Simulation summary

With r²SCAN, we obtain for high-pressure rhombohedral ClKO₃ a lowest optical phonon at the zone centre (negative if imaginary) of 104.4 cm⁻¹.
Calculations on cubic Ge₂Ir (Fm3̄m, #225) with HISS+SOC yield a lowest optical phonon at the zone centre (negative if imaginary) of 176.2 cm⁻¹.
With SevenNet-l3i5 (machine-learned potential), we obtain for tetragonal ordered Cd₀.₈Zn₀.₂S (I4̄m2, #119) (remark: without LO-TO splitting) a top optical phonon of 282 cm⁻¹.
With HISS, we obtain for hexagonal close-packed Ni a volume of 12.1 Å³ per atom. Measurements on Ni (Fm-3m) find a volume of 10.94 Å³/atom (diffraction).
Calculations on Hf3Ge3N8 (R-3m) with mBEEF yield a volume of 11.5 Å³ per atom.
Calculations on K2Sn2TeSe5 (P1) with r²SCAN yield a density of 4.043 g/cm³, a mean distance to the nearest neighbour of 2.713 Å, a lattice constant a of 7.111 Å, a lattice constant b of 7.609 Å, a lattice constant c of 7.855 Å and a mean distance from the Te site to its 2 nearest neighbours of 2.691 Å.
With r²SCAN, we obtain for O₂Ti(B) (C2/m, #12) (uniaxial [010] strain of +1%) a lowest optical phonon at the zone centre (negative if imaginary) of 115.5 cm⁻¹, a mean electronic relative permittivity of 5.545 and a long-wavelength refractive index (mean over directions) of 2.355. Experiment gives unstrained TiO2 (anatase, I41/amd) a refractive index of 2.6 (at 589 nm, single value). Experiment gives unstrained TiO2 (rutile, P42/mnm) an electronic permittivity of 7.
Calculations on cubic NbPRu (F4̄3m, #216) with r²SCAN (remark: without LO-TO splitting) yield a top optical phonon of 280 cm⁻¹.